InAl2N3 (P3m1), +2% uniaxial strain along [0001], other dimensions held / HSE06 / calculated minimum direct energy gap: 2.118 eV
AlNaSe$_{2}$O$_{8}$ (No. 12) / PBEsol (remark: doubtful) / hole effective mass (harmonic mean over directions): 1.943 m₀
Bi$_{4}$S$_{3}$SeTe$_{2}$ (No. 160) / HSE06+D3(BJ) / calculated minimum direct energy gap: 0.610 eV
GaInCu$_{2}$Se$_{4}$ (No. 82) / r²SCAN / volume per atom: 23.2 A^3/atom
Sn$_{2}$HfS$_{4}$Se$_{2}$ (No. 164) / rVV10 / lowest optical phonon frequency at Γ (imaginary shown as negative): 19.82 cm-1
Ag2SbAlSe4 (I-4) / r²SCAN (remark: without LO-TO splitting) / maximum zone-center phonon frequency (no LO-TO splitting): 331 cm-1
wurtzite ZnO (No. 186) / HSE06 / volume per atom: 11.9 A^3/atom; vs observed: volume = 11.90 Å³/atom (293 K, diffraction)
TiPd5Si4 (P4/mmm), on the lattice of TiRu5Si4 / HSEsol / near-Fermi-level density of states (DOS, window half-width ≈ 0.2 eV): 0.303 states/eV per atom / spin polarization ratio near the Fermi energy: -0.75 % / maximum local spin moment: 0.738 μ_B
Zn$_{5}$MgS$_{2}$Te$_{4}$ (No. 156), pressure: 6 GPa / HSE06 / calculated band gap E$_{g}$: 1.30 eV
Sn$_{2}$S$_{3}$Te (No. 164), biaxially strained by +1% in the (0001) plane, cell otherwise fixed / HSE06+D3(BJ) / calculated band gap E$_{g}$: 1.11 eV
CaYAgS3 (C2/m) / PBEsol / bulk modulus K: 68 GPa
Cu (No. 225), under uniaxial strain of +2% in the [110] direction / MS-PBEl / near-Fermi-level density of states (DOS, window half-width ≈ 0.2 eV): 0.297 states/eV per atom / average electron speed at the Fermi level: 10.96 10⁵ m/s / strain-induced change in total energy: 1.437 meV per atom / stress along the uniaxial loading direction (positive for tension): 2.478 GPa